Computed values

When Ir2S3 [Pbcn] is calculated with rVV10, the lattice constant a is 8.630 Å, the lattice constant b is 6.127 Å and the lattice constant c is 6.265 Å.
We ran r²SCAN+D4 on geikielite (magnesium titanate) and found that its elastic constant C33 is 286 GPa, its elastic constant C44 is 87.9 GPa and its elastic constant C66 is 101 GPa.
Experimentally, KI (Fm-3m) has an electronic permittivity of 2.69 (NaCl structure, square of refractive index). We ran r²SCAN+rVV10 on B1 potassium iodide and found that its electronic permittivity is 2.80.
Experiment gives PbFe12O19 (P63/mmc) a band gap of 2.3 eV (n-type electrode). We ran HISS on PbFe12O19 [P63/mmc] (on the r2SCAN+U structure) and found that its computed band gap is 3.66 eV.
Experimentally, SrHfO3 (Pnma) has a band gap of 6.1 eV (film, spectroscopic ellipsometry). We ran HSE06 on orthorhombic perovskite strontium hafnate [No. 62] (single point on the r2SCAN geometry) and found that its computed band gap is 5.86 eV.
When vacancy-ordered double perovskite cesium hexabromostannate (geometry optimized at the r²SCAN+rVV10 level) is calculated with G0W0 from r²SCAN, plus r²SCAN's shift by spin-orbit coupling, the computed band gap is 3.49 eV.
In experiments on LaInO3 (Pnma), a = 5.941, b = 8.219, c = 5.725 Å (orthorhombic perovskite, single crystal, Pnma setting, on the paper's own axes). We ran GGA-PBE on orthorhombic lanthanum indate and found that its lattice constant a is 6.007 Å, its lattice constant b is 8.346 Å and its lattice constant c is 5.771 Å.
We ran GGA-PBE on TlAsS2 [P21/c] and found that its lattice constant b is 11.646 Å, its lattice constant c is 13.082 Å and its cell angle β is 105.78 degrees.
Experiment gives Hf (P63/mmc) a volume of 22.35 Å³/atom (diffraction). We ran revPBE on hcp hafnium [No. 194] and found that its volume is 23.0 Å³ per atom.
When LiCoO2 (R-3m) is measured, the bulk modulus is 149.2 GPa. When layered LCO [No. 166] is calculated with B3LYP, the bulk modulus is 158 GPa.
In experiments on TlCl (Pm-3m), the zone-centre TO phonon is 63.02 cm⁻¹ (CsCl type). We ran revTPSS on B2 thallium(I) chloride and found that its TO phonon at Γ is 59.8 cm⁻¹.
In experiments on LaPt (Cmcm), a = 3.974, b = 11.037, c = 4.558 Å (on the paper's own axes). When LaPt [No. 63] is calculated with RPBE, the lattice constant a is 4.030 Å, the lattice constant b is 11.283 Å and the lattice constant c is 4.622 Å.
We ran vdW-DF3-opt2 on monazite cerium(III) phosphate and found that its magnetic moment is 0.17 μB per atom.
Measurements on Li2In2SiSe6 (Cc) find a volume of 25.07 Å³/atom (296 K, diffraction). When Li<sub>2</sub>In<sub>2</sub>SiSe<sub>6</sub> [No. 9] is calculated with RPBE, the volume is 28.2 Å³ per atom.
Measurements on Tm (P63/mmc) find a saturation moment per atom of 7.14 μB (low-temperature saturation magnetization). We ran optB86b-vdW on hcp thulium (remark: 4f moments left out) and found that its magnetic moment is 0.00 μB per atom.
As measured, CuAlTe2 (I-42d) has a = 5.976, c = 11.8 Å (chalcopyrite, 298 K). When chalcopyrite copper aluminum ditelluride is calculated with r²SCAN+D3, the lattice constant a is 6.006 Å and the lattice constant c is 11.938 Å.
Experimentally, Cs2AgBiBr6 (Fm-3m) has a smallest direct gap of 2.5 eV (film, optical absorption). We ran BLYP on cesium silver bismuth bromide [No. 225] and found that its computed least direct gap is 2.22 eV.
Measurements on CdSnP2 (I-42d) find a band gap of 1.15 eV (chalcopyrite). When chalcopyrite cadmium tin phosphide (geometry optimized at the r²SCAN+rVV10 level) is calculated with G0W0 from r²SCAN, the computed band gap is 1.22 eV.
Experiment gives AgBr (Fm-3m) a highest zone-centre phonon of 79 cm⁻¹ (290 K, far-infrared reflection). We ran vdW-DF-cx on rock-salt silver bromide [No. 225] (remark: without LO-TO splitting) and found that its highest zone-center phonon is 91 cm⁻¹.
Experiment gives Y2Mo4O15 (P21/c) a = 6.811, b = 9.583, c = 10.512 Å (monoclinic, single crystal, 293 K, single-crystal X-ray diffraction, on the paper's own axes). When Y<sub>2</sub>Mo<sub>4</sub>O<sub>15</sub> [No. 14] is calculated with GGA-PBEsol, the lattice constant a is 6.765 Å, the lattice constant b is 9.594 Å, the lattice constant c is 10.594 Å and the cell angle β is 105.15 degrees.
Experiment gives YFe2 (Fd-3m) an ordered moment of 1.77 μB (MgCu2 type, for Fe). We ran optB86b-vdW on MgCu2-type YFe<sub>2</sub> and found that its spin moment of Y is 0.29 μB and its spin moment of Fe is 1.78 μB.
Experimentally, HfCo2 (Fd-3m) has a formation enthalpy of -118 kJ/mol (by direct synthesis calorimetry). We ran HSE06+D3 on C15 HfCo2 [Fd-3m] and found that its formation energy is -0.18 eV per atom.
In experiments on CoFe2O4 (Fd-3m), the formation enthalpy is -1087.8 kJ/mol. When inverse spinel cobalt ferrite [No. 74] is calculated with revPBE+D3 (remark: D3 may have made this false), the formation energy is -1.12 eV per atom.
When MnB2 (P6/mmm) is measured, the Debye temperature is 630 K (calorimetric, low-temperature heat capacity). We ran B3LYP on AlB2-type manganese diboride and found that its Debye temperature is 855 K.